First-principles data

TlNi3O6 (C2/m); r2SCAN; mean atomic volume 11.7 Å³/atom
TbAu2Al2 (P4/nmm); r2SCAN; mean atomic volume 19.5 Å³/atom
Ca-Au compound Ca₃Au₄ (R3̄); r2SCAN+rVV10; mean atomic volume 22.7 Å³/atom
ordered Mg₀.₆Hg₀.₄Se (I4̄m2); r2SCAN+rVV10; mean atomic volume 27.2 Å³/atom
In6IrO12 (R-3); r2SCAN+rVV10; mean atomic volume 12.1 Å³/atom
Cu2CdSiTe3Se (Cm); r2SCAN+rVV10; mean atomic volume 26.1 Å³/atom
LaPN₂ (C2/c); r2SCAN; mean atomic volume 17.5 Å³/atom
YZr₃N₄ (yttrium zirconium nitride) (Pm3̄m); r2SCAN; mean atomic volume 12.6 Å³/atom
Li24FeNb7O32 (R3m); HSEsol; mean atomic volume 8.9 Å³/atom
B20 PtGa; r2SCAN; mean atomic volume 14.9 Å³/atom
alpha-cobalt metavanadate; r2SCAN; mean atomic volume 11.2 Å³/atom; vs experiment: CoV2O6 (C2): volume 11.12 Å³/atom (diffraction)
CsNiAsO₄ (R3̄); r2SCAN+U; mean atomic volume 16.5 Å³/atom